{"compound": "PtAgCu₂ intermetallic", "space_group": "Pmm2, orthorhombic", "system": "(1 1 0) surface, film thickness 8.8 Å", "method": "PBEsol", "surface formation energy [J/m2]": 1.40}
{"compound": "cadmium mercury sulfide (CdHg₂S₃)", "space_group": "P3m1, trigonal", "system": "(112̄0) surface, film thickness 8.3 Å", "method": "PBE", "theoretical smallest direct gap [eV]": 1.038}
{"compound": "barium iridium oxide (Ba₂IrO₄)", "space_group": "I4/mmm, tetragonal", "system": "(0 0 1) surface, film thickness 19.6 Å", "method": "r2SCAN", "work function Φ [eV]": 2.04}
{"compound": "hafnium zirconium selenide (HfZrSe₄)", "space_group": "C2/m, monoclinic", "system": "ultrathin sheet, N = 2 layers", "method": "HSEsol", "IP [eV]": 6.00}
{"compound": "Co4AlSiO8", "space_group": "F-43m", "method": "PBE", "electronic density of states near the Fermi level (within about 0.4 eV) [states/eV per atom]": 0.587, "spin polarisation near the Fermi level [%]": -88.35, "frequency of the highest optical mode at Γ in the computed cell [cm⁻¹]": 756.1, "highest spin magnetic moment among all atomic sites [μB]": 2.614, "Co₂AlO₄–Co₂SiO₄ mixing energy (Fd3̄m endmembers as reference) [meV atom⁻¹]": -1.874}
{"compound": "MnZn", "space_group": "Pm-3m", "system": "(110) surface, 6.2 Å film", "method": "PBEsol", "electronic density of states near the Fermi level (within about 0.2 eV) [states/eV per atom]": 0.857, "spin polarisation near the Fermi level [%]": -54.69, "highest spin magnetic moment among all atomic sites [μB]": 3.366}
{"compound": "Li₂Ag intermetallic", "space_group": "R3m, rhombohedral", "system": "(112̄0) surface, film thickness 4.4 Å", "method": "PBE", "average nearest-neighbor distance [Å]": 2.655, "film thickness (nucleus to nucleus) [Å]": 3.815, "shortest nearest-neighbor distance [Å]": 2.599}
{"compound": "manganese zinc telluride (MnZnTe₂)", "space_group": "R3m, rhombohedral", "system": "neutral Te on the Mn site (TeMn), relative to the pure elements, supercell of 28 atoms", "method": "LDA", "remark": "not the ground state; doubtful: it includes the strain energy of another functional's geometry", "energy of formation [eV]": -0.24}
{"compound": "beryllium zinc sulfide (BeZn₂S₃)", "space_group": "P3m1, trigonal", "system": "(112̄0) surface, film thickness 5.5 Å", "method": "LAK", "IP [eV]": 6.56}
{"compound": "La₂Br₅Cl", "space_group": "Pm, monoclinic", "method": "PBEsol", "volume per atom [Å³/atom]": 29.5}
{"compound": "C11b niobium disilicide", "space_group": "I4/mmm, tetragonal", "system": "Zr atom occupying a Nb lattice site (ZrNb), 1 out of 9", "method": "PBEsol", "unit cell dimension a [Å]": 3.264, "c-axis lattice parameter [Å]": 8.261, "mean dopant-site bond length (CN = 10) [Å]": 2.758, "relative variation of the volume per atom [%]": 1.376}
{"compound": "MoReS₂Se₂", "space_group": "P1, triclinic", "system": "neutral Se vacancy defect (VSe) (site 4 of 4), relative to the pure elements, supercell of 24 atoms", "method": "PET-MAD-S 1.6 (machine-learned potential)", "remark": "doubtful: it includes the strain energy of another functional's geometry", "energy of formation [eV]": 1.31}
{"compound": "hafnium titanate (HfTiO₄)", "space_group": "Pc, monoclinic", "method": "HSEsol", "theoretical bandgap [eV]": 4.46, "experiment": "HfTiO4 (orthorhombic, Pbcn): optical gap = 3.42 eV (film, as deposited, indirect allowed transition, XPS Hf:Ti 0.48:0.52, optical absorption)"}
{"compound": "SnIrO4", "space_group": "I41md", "system": "neutral O interstitial, 24-atom cell, from the pure elements", "method": "PBEsol", "energy of formation [eV]": 2.44}
{"compound": "sodium lithium manganese chloride (NaLi₅MnCl₈)", "space_group": "Immm, orthorhombic", "method": "MACE-MPA-0 (machine-learned potential)", "bulk modulus B [GPa]": 29}
{"compound": "θ-tantalum mononitride(112̄0) surface", "space_group": "P6̄m2, hexagonal", "system": "film thickness 13.2 Å", "method": "r2SCAN", "work function Φ [eV]": 4.59, "experiment": "TaN (phase not stated): work function = 4.3 eV (film, approximate, gate metal)"}
{"compound": "magnesium cadmium oxide (MgCd₃O₄)", "space_group": "Pm3̄m, cubic", "method": "PBE+D3", "remark": "doubtful", "electronic density of states near the Fermi level (within about 0.4 eV) [states/eV per atom]": 0.030}
{"compound": "rubidium manganese sulfide (Rb₂MnS₂)", "space_group": "Ibam, orthorhombic", "system": "neutral Mn vacancy defect (VMn), calculated in a cell of 30 atoms", "method": "PBE", "remark": "not the ground state", "M_tot per cell [μB]": 23, "highest spin magnetic moment among all atomic sites [μB]": 3.952}
{"compound": "α-iron(1 1 1) surface", "system": "film thickness 6.4 Å", "method": "optB88-vdW", "work function Φ [eV]": 3.87, "experiment": "work function = 4.81 eV ((111) face)"}
{"compound": "GeSi2N4", "space_group": "Pm", "method": "MACE-MPA-0 (machine-learned potential)", "formation enthalpy [eV per atom]": -0.81}
{"compound": "SnGeSe₂(1 1 0) surface", "space_group": "Cmc2₁, orthorhombic", "system": "film thickness 4.2 Å", "method": "HSE06@PBE", "theoretical bandgap [eV]": 1.77}
{"compound": "RuIr intermetallic", "space_group": "P6̄m2, hexagonal", "system": "(112̄0) surface, film thickness 8.1 Å", "method": "PBE", "remark": "doubtful: it includes the strain energy of another functional's geometry", "surface formation energy [J/m2]": 3.25}
{"compound": "rutile hafnia(0 0 1) surface", "system": "film thickness 6.4 Å", "method": "LDA", "IP [eV]": 6.87}
{"compound": "hafnium platinum selenide (HfPtSe₄)", "space_group": "P3̄m1, trigonal", "system": "P atom occupying a Se lattice site (PSe) (next to 3 Pt), 1 out of 16", "method": "rev-vdW-DF2", "substitution energy E_sub [eV]": 0.68}